crystal; space group; case; theory; remark; result; lab value
B1 strontium monosulfide; -; -0.5% uniaxial strain along [001]; LAK; -; average volume per atom 27.9 Å^3/atom; unstrained SrS (Fm-3m): volume 27.27 Å³/atom (diffraction)
rock-salt KCl; Fm-3m; -; PBE0@PBE; -; calculated band-gap energy 7.32 eV; band gap 8.7 eV (rock salt, mostly low-temperature values)
zinc-blende cadmium monosulfide; F-43m; -; DFT-PBEsol; -; "direction-averaged hole mass mh (harmonic mean) 0.270 m0; VRH shear modulus G 17.67 GPa; E_VRH 48.41 GPa; elastic stiffness coefficient c11 74.77 GPa; elastic stiffness coefficient c12 55.57 GPa"; "CdS (P63mc): Young's modulus 45 GPa; CdS (hexagonal, P63mc): shear modulus 15 GPa (293 K, polycrystal average from single-crystal data); CdS (wurtzite, P63mc): hole mass 0.8 m_e"
2H delafossite copper(I) gallium oxide; -; -; DFT-PBEsol; -; "VRH shear modulus G 62.27 GPa; E_VRH 166.5 GPa; elastic stiffness coefficient c11 246.9 GPa; elastic stiffness coefficient c12 89.38 GPa; elastic stiffness coefficient c13 110.8 GPa"; -
Ta2NbN3; R32; +3.6% biaxial strain in the (0001) plane; DFT-r2SCAN; -; out-of-plane strain ε⊥ for the (0001) orientation -1.114 %; -
BaAlGe; P-6m2; -; DFT-r2SCAN; -; calculated band-gap energy 0.00 eV; band gap 0 eV (a metal, no gap)
Zn2CaN2; P-3m1; -; DFT (LDA); -; average volume per atom 11.7 Å^3/atom; -
TiCu; P3m1; -; DFT-r2SCAN; without LO-TO splitting; ω_max(Γ) 275 1/cm; -
CaNi2Si2; I4/mmm; -; PET-OMAD-S (machine-learned potential); -; compression modulus 108 GPa; -
cubic strontium dichloride; -; +1% biaxial strain in the (001) plane; PBE+D3(BJ); -; "energy relative to the unstrained structure 1.378 meV atom⁻¹; mean in-plane stress (negative in compression) 0.778 GPa"; -
zinc-blende cadmium(II) selenide; -; +1.6% biaxial strain in the (001) plane; MACE-MPA-0 (machine-learned potential); -; "energy relative to the unstrained structure 1.539 meV atom⁻¹; mean in-plane stress (negative in compression) 0.508 GPa"; -
ordered Cd0.5Zn0.5Se; P-4m2; -3% uniaxial strain along [001]; PBE+D3(BJ); -; "energy relative to the unstrained structure 2.349 meV atom⁻¹; σ_uniaxial (tensile > 0) -0.920 GPa"; -